DFT results

[LDA (VWN)] 1T-titanium diselenide: density of states within about 0.2 eV of the Fermi level = 0.330 states/eV per atom, mean Fermi velocity = 4.257 10⁵ m/s
[PET-MAD-S 1.6 (machine-learned potential)] Th2SiGe in Pmc21: energy of formation = -0.78 eV/atom
[DFT (LDA)] sodium tetrachlorobismuthate in C2/m, isolated sheet, 1 layer: ionization energy = 7.75 eV
[DFT (PBE)] NbSiC2 in R3m: density of states within about 0.4 eV of the Fermi level = 0.397 states/eV per atom
[HSE06@PBE] GaIn3Se4 in P3m1, neutral In(Ga) center (site 2 of 2), 48-atom cell: calculated widest gap near the Fermi level = 0.933 eV, calculated gap between filled and empty levels = 0.933 eV
[PBE+D3(BJ)] GaIn3Se3S in Pm: hole mass (harmonic mean over directions) = 0.140 m_e
[DFT (LDA)] Al2Ti in I41/amd: density of states within about 0.4 eV of the Fermi level = 0.461 states/eV per atom
[DFT (PBEsol)] vanadium dioxide(R), (100) face, 6.8 Å film: net moment = 0.33 μB/atom
[PBE0@PBE] ZnSnTe2 in R3m, isolated sheet, 2 layers (remark: doubtful): ionization energy = 4.89 eV
[DFT (PBEsol)] PdSb2 in C2/c: lattice constant a = 7.260 Å, lattice constant b = 6.769 Å, lattice constant c = 6.772 Å, density = 7.883 g/cm³, mean distance to the nearest neighbour = 2.592 Å, β of the conventional cell = 117.6 °; vs experiment: PdSb2 (pyrite, Pa-3): density = 8.625 g/cm³ (298 K)
[DFT (LDA)] Cu3InY4 in Im-3m: density of states within about 0.4 eV of the Fermi level = 0.886 states/eV per atom, energy of mixing from YCu and YIn in the Pm-3m structure = 61.48 meV/atom
[DFT (PBEsol)] MoSiC2 in P63mc, P(C) center (3-fold site), 25% P: density of states within about 0.4 eV of the Fermi level = 0.512 states/eV per atom
[DFT (LDA)] calcium orthostannate in Pbam, (010) face, 9.7 Å film: surface energy = 1.58 J/m2
[DFT (PBEsol)] nickel germanide in Pmmn, (010) face, 5.0 Å film (remark: doubtful: it includes the strain energy of another functional's geometry): surface energy = 1.44 J/m2
[DFT (PBEsol)] ZnHgMgS3 in P3m1, (11-20) face, 6.0 Å film: ionization energy = 5.94 eV
[hybrid DFT (HSE06)] ZrSnS2Se2 in P3m1: calculated widest gap near the Fermi level = 1.292 eV, calculated gap between filled and empty levels = 1.292 eV
[vdW-DF] Nb4KO5F in P4/mmm: density of states within about 0.4 eV of the Fermi level = 0.244 states/eV per atom
[PBEsol+D3] Mg3ICl5 in P31m, sheet, 1 layer (remark: doubtful): electron affinity = 2.53 eV
[DFT (r2SCAN)] MgPbSeTe in R3m, neutral Te(Mg) center, 28-atom cell: mean outward shift of the defect site's first shell of neighbours = 0.208 Å, largest shift of a host atom = 0.655 Å
[DFT (PBE)] zinc silicon nitride in R3m: calculated band gap = 0.58 eV
[DFT (PBE)] CsCl-type ruthenium monosilicide in Pm-3m, (110) face, 6.2 Å film: density of states within about 0.2 eV of the Fermi level = 0.545 states/eV per atom
[SevenNet-0 (machine-learned potential)] NbTiSi4 in F222: bulk modulus = 152 GPa
[BLYP] CoCu3 in Pmmm: density of states within about 0.2 eV of the Fermi level = 0.828 states/eV per atom, mean Fermi velocity = 3.109 10⁵ m/s, spin polarisation near the Fermi level = -63.43 %, largest spin moment on one atom = 1.464 μB
[PBE+D3(BJ)] selenium in P3121: volume = 24.4 Å³/atom; vs experiment: volume = 27.26 Å³/atom (diffraction)